Compound, Symmetry, Case, Method, Remark, Result, experimental value
γ-tungsten trioxide, -, -, DFT-r2SCAN, doubtful: the cell's symmetry or starting geometry may have kept it from a lower structure; without LO-TO splitting, ω_max(Γ) 1078 cm-1, -
S1 Se2 Y2, "R3̄m, #166", -, HSE06+D3, -, mass density 4.444 g/cm^3; average nearest-neighbor distance 2.766 angstrom; lattice parameter a 4.063 angstrom; c-axis length 28.84 angstrom; average nearest-neighbor distance at the 6-coordinate Y site 2.828 angstrom, -
post-perovskite CaPtO₃, -, -, evGW@r2SCAN, -, calculated min. direct gap 3.780 eV, -
Ca-La-Au compound CaLa₂Au, "R3̄m, #166", -, PET-OMat-S (machine-learned potential), without LO-TO splitting, ω_max(Γ) 121 cm-1, -
Ta-Pd-Zn compound TaPd₂Zn, "P4/mmm, #123", -, MACE-MPA-0 (machine-learned potential), -, cell volume per atom 15.5 Å³/atom, -
Au-In-Sn compound AuInSn, "R3̄m, #166", -, MACE-MPA-0 (machine-learned potential), without LO-TO splitting, ω_max(Γ) 119 cm-1, -
Zr3InC, Pm-3m, -, HSE03, -, Poisson's ratio ν_H in the Hill approximation 0.254; polycrystalline longitudinal sound velocity 6.017 km s⁻¹; polycrystalline transverse sound velocity 3.455 km s⁻¹; Debye temperature from elastic wave velocities 429.0 K, -
ordered Cd₀.₇₅Hg₀.₂₅Te, "R3m, #160", at 2 GPa, DFT (LDA), doubtful: the gap is so narrow that the bands may be crossed or inverted, calculated min. direct gap 0.022 eV, "Cd0.75Hg0.25Te (alloy, F-43m): optical gap 1.03 eV (film, electrodeposited, annealed at 300 C, optical absorption)"
α-zinc diphosphide, "P4₃2₁2, #96", ε_biax = +2% in the (001) plane, TASK, -, calculated min. direct gap 1.915 eV, unstrained ZnP2 (P43212): smallest direct gap 2.46 eV (at an unstated temperature)
Co2 Ge1 La1 P1, "I4mm, #107", -, DFT-r2SCAN, -, cell volume per atom 16.3 Å³/atom, -
yttrium gold oxide YAuO₂, "R3̄m, #166", -, RPA@r2SCAN, -, formation energy per atom -2.44 eV per atom, -
barium tin lead oxide BaSnPbO₃, "Cc, #9", -, DFT-HSE06, doubtful: it includes the strain energy of another functional's geometry, BaSn₂O₃–BaPb₂O₃ mixing energy (C2/c endmembers as reference) -12.71 meV atom⁻¹, -
strontium magnesium hydride Sr₂MgH₆, "P3̄m1, #164", -, DSH, -, calculated min. direct gap 4.853 eV, -
potassium thallium lead chloride KTlPb₂Cl₆, "R3, #146", -, DFT-PBEsol, -, C13 19.19 GPa; C33 21.04 GPa; C44 8.27 GPa; Poisson's ratio ν_H in the Hill approximation 0.384; polycrystalline longitudinal sound velocity 2.587 km s⁻¹; polycrystalline transverse sound velocity 1.123 km s⁻¹, -
Al3 B1 N1 P3, "Cm, #8", at 6 GPa, DFT-HSE06, -, lattice parameter a 11.53 angstrom; unit-cell parameter b 3.431 angstrom; c-axis length 6.051 angstrom; mass density 2.789 g/cm^3; average nearest-neighbor distance 1.952 angstrom; smallest first-neighbour distance of boron 1.594 angstrom, -
ordered MoSi₀.₅Ge₀.₅, "Cmmm, #65", -, DFT-r2SCAN, -, mean density of states in a window of roughly ±0.2 eV centred on E_F 0.783 states/eV per atom; Fermi velocity averaged over the Fermi surface 5.490 10⁵ m/s, -
In-Zr-Ag compound InZrAg, "P6₃/mmc, #194", keeping the MgZrAg lattice, DFT-r2SCAN, -, ρ × λ parallel to the c axis 5.173 10⁻¹⁶ Ω m², -
YSc3O8, Cm, -0.8% biaxial strain in the (010) plane, DFT-r2SCAN, -, lattice parameter a 12.76 angstrom; unit-cell parameter b 3.492 angstrom; c-axis length 6.568 angstrom; mass density 4.401 g/cm^3; average nearest-neighbor distance 1.895 angstrom; smallest first-neighbour distance of scandium 2.045 angstrom, -
2H-SnS2, P-3m1, +1.2% shear strain between [0001] and [11-20], r2SCAN+D3(BJ), -, average nearest-neighbor distance 2.567 angstrom; smallest first-neighbour distance of tin 2.567 angstrom; longest Sn–X distance (X = first-shell neighbor) 2.571 angstrom, -
yttrium copper sulfide YCuS₂, "P3m1, #156", -, DFT-r2SCAN, -, cell volume per atom 20.2 Å³/atom, YCuS2 (Pnma): volume 21.06 Å³/atom (diffraction)
L12 AlCu₃, -, at 3 GPa, DFT-r2SCAN, -, lowest zone-centre optic mode frequency (negative when imaginary) 173.3 cm-1, -
gallium niobate (GaNbO₄), "C2/m, #12", "(010) biaxial strain, ε_∥ = +4.5%, ε_⊥ = 0", DD-r2SCANH+SOC, -, calculated VBM–CBM gap 6.17 eV, -
Mg5SeTe4, I-4m2, -, DFT-PBEsol, -, "lowest zone-centre optic mode frequency (negative when imaginary) 36.87 cm-1; orientationally averaged electronic relative permittivity ε_r,∞ 5.491; long-wavelength index of refraction (isotropic average) 2.343; extraordinary minus ordinary refractive index 0.001", -
hafnium niobium vanadium sulfide Hf₂NbV₅S₁₂, "P1, #1", ε_biax = +2.4% in the (001) plane, DFT-HSE06, -, longest Nb–X distance (X = first-shell neighbor) 2.893 angstrom; strain perpendicular to the (001) plane -1.073 %, -